Simulation summary

| formula | symmetry | case | method | remark | net magnetic moment μ [μB per atom] | experimental value |
|---|---|---|---|---|---|---|
| rutile-type CoF₂(100) | - | 4.6 Å thin film | DFT (PBEsol) | - | 1.00 | - |
| HfZrVSe₆ | P3m1 | free-standing 2D crystal, 2-layer | DFT (LDA) | - | 0.20 | - |
| L10 NiFe | P4/mmm | - | DFT (PBEsol) | - | 1.57 | Fe0.5Ni0.5 (alloy, Fm-3m): saturation moment per atom 1.65 μB (magnetisation) |
| Fe₃NiAs₈ | P2/m | - | AM05 | - | 0.07 | - |
| PtNi₂(110) | I4/mmm | 9.3 Å thin film | DFT (PBEsol) | - | 0.56 | - |
| K2NiF4-type Sr₂VO₄ | - | - | DFT (r2SCAN) | - | 0.14 | - |
| TaV₂C₃ | P6̄2c | - | DFT (PBEsol) | - | 0.26 | - |
| L12 Fe3Pt | Pm-3m | (111) surface, 4.3 Å film | DFT (PBE) | - | 2.37 | - |
| CsCrAs2Te7 | C2 | - | HSEsol | - | 0.27 | - |
| RhCo(101̄1) | R3̄m | 9.0 Å thin film | DFT (PBEsol) | - | 0.95 | - |
| MgFe2O4 | Fd-3m | - | PBEsol+U | not the ground state | 1.43 | saturation moment per atom 0.157 μB (spinel, 0 K) |
| rutile MnF₂(001) | P4₂/mnm | 6.6 Å thin film | PBEsol+U | not the ground state | 1.67 | - |
| WFeCo2P2 | Pmn21 | (100) surface, 5.4 Å film | DFT (PBE) | - | 0.16 | - |
| IrCo₂(001) | C2/c | 6.3 Å thin film | DFT (PBE) | - | 1.27 | - |
| Fe₃Ni₂ | R3̄m | - | WC | - | 1.87 | Fe0.6Ni0.4 (alloy, Fm-3m): saturation moment per atom 1.8 μB (experimental value quoted from Swartzendruber et al.) |
| ScTiFe2O6 | R3 | - | DFT (PBE) | not the ground state | 0.90 | - |